Calculated properties

Calculations on CoRhAs(010) surface in Pnma, #62 (3.8 Å thick film) with GGA-PBE yield a DOS near E_F (about ±0.2 eV) of 1.254 states/eV per atom, a spin polarisation near the Fermi level of -55.44 % and a largest on-site spin moment of 1.453 μB.
With r²SCAN, we obtain for InSb-I(110) surface (7.0 Å thick film) an avg. NN distance r_NN of 2.836 angstrom, a z_max − z_min of the slab's atomic positions of 5.179 angstrom and a smallest interatomic separation of 2.823 angstrom.
With GGA-PBE, we obtain for cubic GaV₄S₈(001) surface (14.6 Å thick film) an avg. NN distance r_NN of 2.307 angstrom, a z_max − z_min of the slab's atomic positions of 12.56 angstrom and a smallest interatomic separation of 2.223 angstrom.
Calculations on NbPbO₃ in Pm3̄m, #221 with r²SCAN yield a cell parameter a of 4.058 angstrom, a mass density of 8.649 g/cc, an avg. NN distance r_NN of 2.197 angstrom and a mean Nb–neighbor distance (6 nearest neighbors) of 2.029 angstrom.
Calculations on a neutral In vacancy in YSc2InN4 in I-4m2 (32-atom cell, from the pure elements) with PET-OMat-S+D3(BJ) (machine-learned potential) yield a formation energy of 4.52 eV.
Calculations on a neutral S vacancy in MnS in R-3m (28-atom cell) with r²SCAN yield a net spin magnetisation per cell of 0.000 μB and a largest on-site spin moment of 4.287 μB.
With LDA, we obtain for AlGaNAs in R3m, #160 (remark: doubtful: it includes the strain energy of another functional's geometry) a formation energy from the elements of -0.44 eV/atom.
Calculations on the (110) surface of sphalerite (ZnS) (3.8 Å thick film) with PBE0@PBE yield a computed band gap E_g of 4.76 eV. As measured, bulk ZnS (zinc blende, F-43m) has a band gap of 3.68 eV (direct, bulk).
With MACE-MPA-0 (machine-learned potential), we obtain for ScKCs₂H₆ in Fm3̄m, #225 a K_0 of 17 GPa.
With GGA-PBEsol, we obtain for the (001) surface of ReTe2 in Pa-3 (13.1 Å film) a γ_surf of 0.68 J m⁻².
Calculations on Ge substituting for As in Cu4SbAs in P4mm (1 in 4) with GGA-PBEsol yield a substitutional energy of 0.06 eV.
Calculations on the (110) surface of SnS2 in I-42d (11.7 Å film) with r²SCAN yield a computed band gap E_g of 1.95 eV. In the lab, bulk SnS2 (P-3m1) shows a band gap of 2.28 eV (single crystal, XPS and inverse photoemission).
With LDA, we obtain for the (110) surface of Cr3Te in Fm-3m (8.3 Å film) a net magnetization of 0.15 μ_B/atom.
Calculations on a sheet of InSbSTe2 in R3m (2 layers) with r2SCAN+D3(BJ) (remark: doubtful) yield a work function Φ of 5.72 eV.
With HSE06@PBE, we obtain for beta-quartz SiO₂ a computed band gap E_g of 7.45 eV. Experiment gives SiO2 (amorphous, fused silica) a band gap of 9.0 eV (298 K).
Calculations on a neutral Ge monovacancy (5-fold site) in a sheet of Ge₂PBr (in-plane strain ε_xx = ε_yy = +2%, 32 atoms per cell) with GGA-PBEsol (remark: doubtful) yield an E_vac − E_VBM of 5.41 eV.